ordered Sn0.125Si0.875 in I-42m, -3% biaxial strain parallel to (001)
functional: DFT-HSE06
calculated band gap: 0.67 eV

Ga2AlPAs2 in I-4m2, external pressure of 0.5 GPa
functional: SCAN+rVV10
calculated smallest direct gap: 1.724 eV

MgPtNiAl in F-43m
functional: DFT-PBEsol
remark: without LO-TO splitting
highest zone-center phonon: 338 cm⁻¹

BaGaInS4 in P4/nbm
functional: SevenNet-0 (machine-learned potential)
volume: 27.5 Å³ per atom

Mg4ZnAl in I422
functional: DFT-PBEsol
volume: 20.2 Å³ per atom

CdHg3Tl4Cl4 in I-42m
functional: DFT (LDA)
density of states within about 0.4 eV of the Fermi level: 0.087 states/eV per atom

MgZrIrMn in F-43m
functional: AM05
density of states within about 0.2 eV of the Fermi level: 1.071 states/eV per atom
mean Fermi velocity: 2.385 10⁵ m/s
spin polarisation near the Fermi level: -52.59 %
largest spin moment on one atom: 3.444 μB

ordered InP0.6As0.4 in Imm2
functional: M06-HF
calculated smallest direct gap: 4.921 eV
experiment: InP0.6As0.4 (alloy, F-43m): band gap = 0.93 eV (film, 4 K, photoluminescence)

ScTiIrGa in P4mm
functional: MACE-MPA-0 (machine-learned potential)
formation energy: -0.70 eV per atom

Ta2W3C2N3 in P3m1
functional: PET-OMAD-S (machine-learned potential)
remark: without LO-TO splitting
highest zone-center phonon: 709 cm⁻¹

ruthenium aluminide in I41/amd
functional: DFT-r2SCAN
density: 7.737 g/cm³
mean distance to the nearest neighbour: 2.539 Å
lattice constant a: 3.591 Å
lattice constant c: 8.523 Å
mean distance from the Al site to its 12 nearest neighbours: 2.704 Å
experiment: RuAl (B2, Pm-3m): density = 7.95 g/cm³

FeAl2Si in P63/mmc
functional: WC
formation energy: -0.39 eV per atom

MgYCu2Ga2 in P-3m1
functional: PET-OMat-S (machine-learned potential)
formation energy: -0.39 eV per atom

NaCl-type barium monoxide, -0.5% biaxial strain parallel to (110)
functional: WC
calculated smallest direct gap: 1.870 eV
experiment: unstrained BaO (NaCl type, Fm-3m): smallest direct gap = 3.98 eV (single crystal, 2 K, direct gap at X point)

Ti3Ir2ZnGa2Al in Amm2
functional: HISS
density of states within about 0.2 eV of the Fermi level: 0.548 states/eV per atom

Cr3Si-type Ti3Pt, external pressure of 1.5 GPa
functional: DFT (LDA)
calculated band gap: 0.00 eV
experiment: Ti3Pt (A15, Pm-3n) at ambient pressure: band gap = 0 eV (a metal, no gap)

KF in Fm-3m
functional: DFT-r2SCAN
volume: 18.8 Å³ per atom
experiment: volume = 19.11 Å³/atom (diffraction)

full-Heusler TaFe2Al in Fm-3m, external pressure of 8 GPa
functional: PET-MAD-S 1.6+D3(BJ) (machine-learned potential)
mean lattice thermal conductivity at 300 K: 47.89 W/(m K)
mean lattice thermal conductivity at 300 K with a single isotope of each element: 48.73 W/(m K)

antifluorite Li2Te in Fm-3m, -1.5% biaxial strain in the (001) plane, other dimensions held
functional: PBEsol+D3(BJ)
lowest optical phonon at the zone centre (negative if imaginary): 306.7 cm⁻¹

Ba2ScBiO6 in R-3
functional: DFT-PBEsol
electron effective mass: 0.54 electron masses

In4AlP4As in Imm2, +3% biaxial strain parallel to (010)
functional: DFT-HSE06
calculated smallest direct gap: 1.130 eV
energy relative to the unstrained cell: 19.36 meV/atom
mean in-plane stress, positive in tension: 4.006 GPa

10H-zinc sulphide, -0.75% biaxial strain parallel to (11-20)
functional: DFT (LDA)
energy relative to the unstrained cell: 0.948 meV/atom
mean in-plane stress, positive in tension: -1.125 GPa

Zr2NiIn in P4/mmm
functional: PET-OMat-S (machine-learned potential)
remark: without LO-TO splitting
highest zone-center phonon: 158 cm⁻¹

KSnS3 in P-1, -4.5% biaxial strain parallel to (001)
functional: rVV10
calculated smallest direct gap: 1.514 eV

BaSr2MgO in P4/mmm
functional: DFT-r2SCAN
formation energy: -1.15 eV per atom

FeCu3 in P4/mmm
functional: vdW-DF-cx
density of states within about 0.4 eV of the Fermi level: 1.010 states/eV per atom
largest spin moment on one atom: 2.753 μB

HfSn3Zr4O2 in Fmmm
functional: DFT-PBEsol
calculated band gap: 0.00 eV

SrCuSi in P-6m2, in the unit cell of SrGaSi
functional: DFT-HSE06
density of states within about 0.2 eV of the Fermi level: 0.500 states/eV per atom
mean Fermi velocity: 5.812 10⁵ m/s

HfTiCu in P4/nmm
functional: DFT-PBEsol
formation energy: -0.13 eV per atom

Sr5Mg3Ge4 in P-43m
functional: PET-OMAD-S (machine-learned potential)
shear modulus (Hill average): 11.54 GPa
Young's modulus (Hill average): 30.99 GPa
highest zone-centre vibration of the computed cell: 195.6 cm⁻¹
energy of mixing from Mg2Ge and Sr2Ge in the Fm-3m structure: 20.81 meV/atom
Poisson's ratio (Hill average): 0.343
longitudinal speed of sound in a polycrystal: 3.636 km/s

W3Ir in Pm-3n
functional: DFT-r2SCAN
formation energy: -0.01 eV per atom

cadmium sulphide in R3m
functional: DFT-PBEsol
remark: doubtful
static dielectric constant: 9.7
experiment: CdS (wurtzite, P63mc): static permittivity = 8.7 (298 K, clamped)